- TiOF (Pmn21): DFT (r2SCAN) shear modulus of elasticity 47 GPa, modulus of elasticity 129 GPa
- Sr2TiTaO6 (Fm-3m): DFT (r2SCAN) shear modulus of elasticity 108 GPa, modulus of elasticity 271 GPa
- ZnSnO2 (P42/m): r2SCAN+rVV10 shear modulus of elasticity 21 GPa, modulus of elasticity 56 GPa
- half-Heusler ScNiBi (F-43m): DFT (r2SCAN) shear modulus of elasticity 61 GPa, modulus of elasticity 152 GPa
- Ga7AlSb4As4 (P2): r2SCAN+rVV10 shear modulus of elasticity 40 GPa, modulus of elasticity 100 GPa
- Ir3Ga4Al (P-4n2): DFT (r2SCAN) shear modulus of elasticity 79 GPa, modulus of elasticity 208 GPa
- VO2(B): DFT (r2SCAN) shear modulus of elasticity 65 GPa, modulus of elasticity 174 GPa
- UWO6 (P21): r2SCAN+U shear modulus of elasticity 57 GPa, modulus of elasticity 124 GPa
- MnAl2O4 spinel (Fd-3m): r2SCAN+U shear modulus of elasticity 84 GPa, modulus of elasticity 222 GPa [lab value: shear modulus 88.7 GPa (single crystal, Brillouin scattering)]
- Al2CO (Pna21): DFT (r2SCAN) shear modulus of elasticity 92 GPa, modulus of elasticity 233 GPa
- Pd4ZnAl3 (I4/mmm): DFT (r2SCAN) shear modulus of elasticity 52 GPa, modulus of elasticity 142 GPa
- Mg3TiO4 (Pm-3m): DFT (r2SCAN) shear modulus of elasticity 119 GPa, modulus of elasticity 289 GPa
- IrSn4 (P3121): DFT (r2SCAN) shear modulus of elasticity 48 GPa, modulus of elasticity 123 GPa
- Rh3Sn2Ge (P-6): DFT (r2SCAN) shear modulus of elasticity 63 GPa, modulus of elasticity 166 GPa
- CaGd2ThAs4 (I4/mmm): DFT (r2SCAN) shear modulus of elasticity 50 GPa, modulus of elasticity 122 GPa
- TiSnS4 (P-3m1): r2SCAN+rVV10 shear modulus of elasticity 25 GPa, modulus of elasticity 62 GPa